Ni5GaP [P4/mmm] was studied in HSE, where its electronic DOS in a window of about ±0.2 eV centered on the Fermi energy equals 0.097 states/eV per atom.
When FePt (chemically ordered) is measured, the ordered moment is 2.8 μB (for Fe, neutron diffraction). FePt [R-3m] was studied in DFT-LDA, where its electronic DOS in a window of about ±0.2 eV centered on the Fermi energy equals 0.868 states/eV per atom, its Fermi velocity averaged over the Fermi surface equals 4.009 10⁵ m/s, its spin polarization ratio near the Fermi energy equals -54.13 % and its largest local magnetic moment (spin contribution) equals 2.877 μ_B.
Within r²SCAN, La5SeP4 [R-3m] is found to have an electronic DOS in a window of about ±0.2 eV centered on the Fermi energy of 0.241 states/eV per atom.
Within r²SCAN, ordered Ta2Al0.5Ga0.5 [Cmmm] is found to have an electronic DOS in a window of about ±0.2 eV centered on the Fermi energy of 0.841 states/eV per atom.
Within GGA-PBEsol, LiCoN [Pmn21] is found to have an electronic DOS in a window of about ±0.2 eV centered on the Fermi energy of 0.493 states/eV per atom.
TaHf2S4Se2 [P3m1] was studied in r2SCAN+D3(BJ), where its electronic DOS in a window of about ±0.2 eV centered on the Fermi energy equals 0.343 states/eV per atom.
ScCoTiSi2 [C2/m] (+3% biaxial strain in the (100) plane, other dimensions held) was studied in GGA-PBEsol, where its electronic DOS in a window of about ±0.2 eV centered on the Fermi energy equals 0.682 states/eV per atom, its strain energy equals 26.26 meV atom⁻¹ and its mean biaxial stress (tension positive) equals 9.190 GPa.
Measurements on Mn3Sn (P63/mmc) at ambient pressure find an ordered moment of 3 μB (for Mn, by neutron diffraction). Within DFT-LDA, Mn3Sn [P63/mmc] (at 4 GPa) is found to have an electronic DOS in a window of about ±0.2 eV centered on the Fermi energy of 1.483 states/eV per atom, a spin polarization ratio near the Fermi energy of 61.05 % and a largest local magnetic moment (spin contribution) of 1.367 μ_B.
Nb3C2 [Cmcm] was studied in HISS, where its electronic DOS in a window of about ±0.2 eV centered on the Fermi energy equals 0.304 states/eV per atom.
Within GGA-PBEsol, AgCd6Sn [P4/mmm] (remark: doubtful) is found to have an electronic DOS in a window of about ±0.2 eV centered on the Fermi energy of 0.322 states/eV per atom.
Within r²SCAN, MgCuSb [P63/mmc] is found to have an electronic DOS in a window of about ±0.2 eV centered on the Fermi energy of 0.113 states/eV per atom.
RbHg4Bi3 [P4/mmm] was studied in r²SCAN (remark: doubtful), where its electronic DOS in a window of about ±0.2 eV centered on the Fermi energy equals 0.400 states/eV per atom.